Compound, Space group, Case, Method, Remark, Result, measured
zinc-blende aluminium antimonide, -, -, r2SCAN+D3(BJ), -, energy relative to the I-4m2 structure -343.4 meV/atom, -
2H-WSSe, -, -, GFN1-xTB (tight binding), -, hole mass (harmonic mean over directions) 0.698 m_e, -
ScSe (scandium monoselenide), No. 225, lattice fixed to that of ScS, DFT-PBEsol, -, mean distance to the nearest neighbour 2.572 Å; mean distance from the Se site to its 6 nearest neighbours 2.572 Å, -
Hf2W2AlC3, No. 164, +3% isotropic strain within the (0001) plane, DFT-r2SCAN, -, strain normal to the (0001) plane -2.007 %, -
InTi2S4I, No. 123, -, PBEsol+SOC, -, density of states within about 0.2 eV of the Fermi level 0.771 states/eV per atom, -
ordered Cd0.5Zn0.5O, No. 160, -, PET-OMat-S (machine-learned potential), -, volume 14.6 Å³/atom, -
LaFeZn2, P4/mmm, -, DFT-PBEsol, not the ground state, magnetic moment 0.53 μB/atom, -
Zr2Ta3C5, No. 12, "+2.25% biaxial strain parallel to (001), zero out-of-plane strain", DFT-PBEsol, -, "density of states within about 0.2 eV of the Fermi level 0.304 states/eV per atom; energy relative to the unstrained cell 25.37 meV/atom; mean in-plane stress, positive in tension 14.89 GPa", -
SnGeSi2O8, No. 5, -, SevenNet-0 (machine-learned potential), -, lowest optical phonon at the zone centre (negative if imaginary) 61.37 cm⁻¹, -
CaBe2As2, No. 164, -, PW91, -, computed band gap 0.61 eV, -
CuGaCl4, Cmmm, at 6 GPa, SCAN, -, volume 18.7 Å³/atom, "CuGaCl4 (P-42c) at ambient pressure: volume = 24.90 Å³/atom (288 K, diffraction)"
VRuSi, No. 189, lattice fixed to that of MoRuSi, DFT-PBE, -, density of states at the Fermi level 0.943 states/eV per atom; spin polarisation near the Fermi level 40.25 %; largest spin moment on one atom 0.531 μB, -
CoNi3Si4, No. 26, +2.4% isotropic strain within the (001) plane, SevenNet-l3i5 (machine-learned potential), -, "energy relative to the unstrained cell 7.074 meV/atom; mean in-plane stress, positive in tension 3.967 GPa", -
TiTa2Nb2N5, No. 12, -0.5% isotropic strain within the (001) plane, DFT-PBE, -, longest distance from N to its first shell of neighbours 2.306 Å; strain normal to the (001) plane 0.375 %, -
ordered PbS0.2Se0.8, No. 139, -, GFN1-xTB (tight binding), -, elastic constant C44 16.43 GPa; Poisson's ratio (Hill average) 0.295; longitudinal speed of sound in a polycrystal 4.236 km/s; transverse speed of sound in a polycrystal 2.285 km/s; elastic Debye temperature 258.4 K, -
Mo6InSe8 Chevrel phase, -, "+2% biaxial strain parallel to (0001), zero out-of-plane strain", DFT-PBEsol, -, mean distance to the nearest neighbour 2.555 Å; shortest distance from Se to its first shell of neighbours 2.504 Å; longest distance from Se to its first shell of neighbours 2.730 Å, -
ordered Hf0.5Ti0.5Se2, No. 12, -0.75% isotropic strain within the (001) plane, PBE+D3(BJ), -, longest distance from Hf to its first shell of neighbours 2.642 Å; strain normal to the (001) plane 0.529 %, -
Cu6MnV2F18, P-3m1, -, PBE+U, -, formation energy -2.25 eV/atom, -
CsPbCl2I, No. 47, -, PET-MAD-S 1.6 (machine-learned potential), -, formation energy -1.60 eV/atom, -
rock-salt magnesium monosulfide, No. 225, -, DFT-PBE, -, static dielectric constant 16.0, static permittivity = 11 (rock salt)
PbSnNb2O6, No. 123, +2.4% isotropic strain within the (100) plane, PW91, -, computed band gap 0.00 eV, -
YIn3O6, No. 146, -, DFT-PBEsol, doubtful, hole mass (harmonic mean over directions) 3.464 m_e, -
La2HfN2Se2, No. 187, -, DFT-PBE, -, formation energy -1.28 eV/atom, -
HfSnGe2O8, Cmm2, +1.5% biaxial strain in the (001) plane, DFT-PBEsol, -, volume 11.1 Å³/atom, -